Calculations on Hg2CoF6 (space group Pnnm) with PBE+U yield a maximum local spin moment of 2.790 μB.
With GGA-PBE, we obtain for ordered Hf0.5Ti0.5VO4 (space group Pm, monoclinic) ((010)-plane biaxial strain: +2.4%) a maximum local spin moment of 1.037 μB.
Calculations on Co2MnNi3O8 (space group R-3m, rhombohedral) with PBE+U yield a maximum local spin moment of 3.180 μB.
Calculations on CuFeRh2F12 (space group P-1, triclinic) with GGA-PBE yield a maximum local spin moment of 3.791 μB.
With HSE, we obtain for SrMnPb2 (space group P4/nmm) a maximum local spin moment of 4.258 μB.
Calculations on MnGe4Se2Te3 (space group I4mm, tetragonal) with GGA-PBE yield a maximum local spin moment of 4.236 μB.
Calculations on Sr4Mg3MnF16 (space group Cm, monoclinic) with PBE+U yield a maximum local spin moment of 4.670 μB.
Calculations on Li2Fe3B (space group P4332) with GGA-PBE yield a maximum local spin moment of 2.090 μB.
Calculations on theophrastite (H2NiO2) with r2SCAN+rVV10 yield a maximum local spin moment of 1.686 μB. Experiment gives H2NiO2 (P-3m1) an ordered moment of 2 μB (beta, brucite type, powder, for Ni, neutron diffraction).
With PBE+U, we obtain for SnNiC2O6 (space group R-3) a maximum local spin moment of 1.810 μB.
Calculations on rhombohedral BiFeO3 (space group R3c) (at 5 GPa) with PBEsol+U yield a maximum local spin moment of 4.029 μB. Experiment gives BiFeO3 (rhombohedrally distorted perovskite, R3c) at ambient pressure an ordered moment of 4.11 μB (single crystal, for Fe).
Calculations on AgCrAs2O7 (space group C2, monoclinic) with PBE+U yield a maximum local spin moment of 2.950 μB.
Calculations on layered Li2MnO3 (space group C2/m, monoclinic) (uniaxially strained by +0.75% along [100]) with GGA-PBEsol (remark: not the ground state) yield a maximum local spin moment of 2.415 μB, an energy relative to the unstrained structure of 0.382 meV per atom and a uniaxial stress (+ tensile, − compressive) of 2.005 GPa. In the lab, unstrained Li2MnO3 (C2/m) shows an ordered moment of 2.296 μB (single crystal, for Mn, 10 K, single-crystal neutron diffraction).
Calculations on MnGe3S2Se2 (space group Imm2) with GGA-PBEsol yield a maximum local spin moment of 4.198 μB.
Calculations on La2TiGaO6 (space group P4/mmm) (at 15 GPa) with r2SCAN+D3(BJ)-ATM yield a maximum local spin moment of 0.356 μB.
Calculations on KFeMo2O8 (space group P-3m1, trigonal) with r²SCAN yield a maximum local spin moment of 4.180 μB.
With PBE+U, we obtain for Ni2CrO5 (space group Cmcm, orthorhombic) a maximum local spin moment of 2.210 μB.
Calculations on KCoZr2F11 (space group C2/m, monoclinic) with r²SCAN yield a maximum local spin moment of 2.800 μB.
Calculations on ZnMnF4 (space group P4/mmm, tetragonal) with PBEsol+U yield a maximum local spin moment of 4.718 μB.
With HSE, we obtain for HfVN2 (space group P4/mmm, tetragonal) (ferromagnetic order) a maximum local spin moment of 1.868 μB.
With LDA, we obtain for sodium chromite (space group C2/m, monoclinic) a maximum local spin moment of 2.445 μB.
Calculations on BaMnSe2 (space group R-3m, rhombohedral) (at p = 6 GPa) with GGA-PBE yield a maximum local spin moment of 4.197 μB.
Calculations on LiCr3O2F6 (space group P21/c, monoclinic) with r²SCAN yield a maximum local spin moment of 2.860 μB.
With r²SCAN, we obtain for Mn3SnO8 (space group P63mc, hexagonal) a maximum local spin moment of 2.940 μB.